According to r²SCAN, InCrBi2O6 [R3] has a computed band gap of 1.7 eV.
At the r²SCAN level, AgSi [Immm] shows a computed band gap of 0.0 eV.
According to HSE06, VInO4 [F-43m] has a computed band gap of 5.5 eV.
According to r²SCAN, wolframite-type MoNiO4 (+2% biaxial strain in the (010) plane) (remark: not the ground state) has a computed band gap of 1.3 eV. When unstrained MoNiO4 (P2/c) is measured, the band gap is 1.7 eV (polycrystal, 295 K, optical reflectance edge).
According to RS-DDH, Ga2Al3P3As2 [Imm2] (at 1 GPa) has a computed band gap of 2.1 eV.
At the HSE06 level, In5RhLa [P4/mmm] shows a computed band gap of 0.0 eV. When it is measured, the band gap is 0 eV (a metal, no gap).
At the r²SCAN level, In3AlSb2As2 [C2] (at 2 GPa) shows a computed band gap of 0.7 eV.
According to DD-RSH-CAM, RbLiBr2 [P4/nmm] has a computed band gap of 6.9 eV.